RbScHgBr6 (P312), (11-20) surface, 10.6 Å film
functional: r²SCAN+D3(BJ)
ionization energy: 7.10 eV

digallium pentatelluride (I4/m), (101) surface, film 15.4 angstroms in thickness
functional: DFT-HSE06
calculated band gap: 1.49 eV
experimental value: Ga2Te5 (I4/m): smallest direct gap 1.36 eV (film, optical absorption corrected for scattering)

AlB2-type zirconium boride (P6/mmm), Zn on the Zr site (Zn_Zr), sublattice concentration 1/8
functional: DFT (LDA)
density of states within about 0.4 eV of the Fermi level: 0.132 states/eV per atom

BaNiSn2 (R-3m), (11-20) surface, 8.7 Å film
functional: DFT-PBEsol
remark: doubtful
density of states within about 0.2 eV of the Fermi level: 0.659 states/eV per atom

HfZrC (P3m1), neutral Hf-site vacancy (V_Hf), relative to the pure elements, supercell of 27 atoms
functional: MACE-MPA-0 (machine-learned potential)
formation energy: 4.24 eV

Cu2CdGeSe3Te (Cm), P substituting for Te, 1 in 4
functional: DFT-r2SCAN
lattice constant a: 8.259 Å
lattice constant b: 8.210 Å
lattice constant c: 6.962 Å
mean distance from the doped site to its 4 nearest neighbours: 2.317 Å
change in volume per atom: -2.298 %

ZrTi₄ (I4/m), (110) surface, film 13.9 angstroms in thickness
functional: MS-B86bl
remark: doubtful: it includes the strain energy of another functional's geometry
surface energy: 1.96 J/m²

LaAl₄ (Immm), Y on the La site (Y_La), sublattice concentration 1/5
functional: DFT-HSE06
density of states within about 0.4 eV of the Fermi level: 0.418 states/eV per atom

Zr₃SnO₈ (P4̄3m)
functional: DFT-r2SCAN
lattice constant a: 5.128 Å

RbMgSb (P4/nmm), (100) surface, film 12.1 angstroms in thickness
functional: HSEsol+SOC
calculated smallest direct gap: 1.298 eV

SrIr₂Zn (R3̄m), Fe on the Ir site (Fe_Ir), sublattice concentration 1/16
functional: DFT-r2SCAN
density of states within about 0.4 eV of the Fermi level: 0.576 states/eV per atom
spin polarisation near the Fermi level: 1.59 %
net spin moment of the cell: 1.754 μB
largest spin moment on one atom: 2.830 μB

K₂N₂O₅ (P1), F on the O site (F_O) (site 2 of 5), sublattice concentration 1/20
functional: DFT-r2SCAN
substitution energy: -0.69 eV

InAl₄PAs₄ (Cm)
functional: optB86b-vdW
remark: doubtful: it includes the strain energy of another functional's geometry
formation energy: -0.45 eV per atom

NbVN₂ (Imm2)
functional: DFT-r2SCAN
calculated band gap: 0.00 eV

L12 TiPd₃ (Pm3̄m), Ga on the Ti site (Ga_Ti), sublattice concentration 1/8
functional: MACE-MPA-0 (machine-learned potential)
substitution energy: 0.20 eV

Pt₅Zn₄Ga (P4/mmm), (101) surface, film 8.4 angstroms in thickness
functional: rev-vdW-DF2
remark: doubtful: the cells may differ in a second way, such as a distortion that only some of them made, so their differences needn't come from the stated change
density of states within about 0.2 eV of the Fermi level: 0.295 states/eV per atom

ZrAg₂In (Fm3̄m), (110) surface, film 7.1 angstroms in thickness
functional: rev-vdW-DF2
density of states within about 0.2 eV of the Fermi level: 0.699 states/eV per atom

Hg4ZnS5 (I-4m2)
functional: SevenNet-0+D3(BJ) (machine-learned potential)
elastic constant C44: 17.86 GPa
Poisson's ratio (Hill average): 0.401
longitudinal speed of sound in a polycrystal: 3.248 km/s
transverse speed of sound in a polycrystal: 1.321 km/s
elastic Debye temperature: 153.1 K

Y₄Ge₂N (I4/mmm), (001) surface, film 22.6 angstroms in thickness
functional: optB88-vdW
density of states within about 0.2 eV of the Fermi level: 0.740 states/eV per atom

Nb₂WMo₃ (Cmmm), (010) surface, film 13.5 angstroms in thickness
functional: PET-OMAD-S (machine-learned potential)
surface energy: 2.98 J/m²

ZnCd3Se4 (Amm2)
functional: PET-MAD-S 1.6 (machine-learned potential)
volume: 28.6 Å³ per atom

TiTaCu₂Ge₄ (P4mm), neutral Ta-on-Cu antisite defect (Ta_Cu), relative to the pure elements, supercell of 32 atoms
functional: DFT-r2SCAN
formation energy: 1.47 eV

In5P2As3 (Cm), neutral In vacancy (site 5 of 5), 30-atom cell
functional: PBE0-1/3
remark: doubtful
calculated widest gap near the Fermi level: 1.228 eV
calculated gap between filled and empty levels: 1.228 eV
net spin moment of the cell: 3 μB
experimental value: In5P2As3 (alloy, F-43m): band gap 0.79 eV (film, 77 K, photoluminescence)

IrSF (P3m1), atomically thin sheet, 2-layer-thick film
functional: rVV10
calculated smallest direct gap: 1.197 eV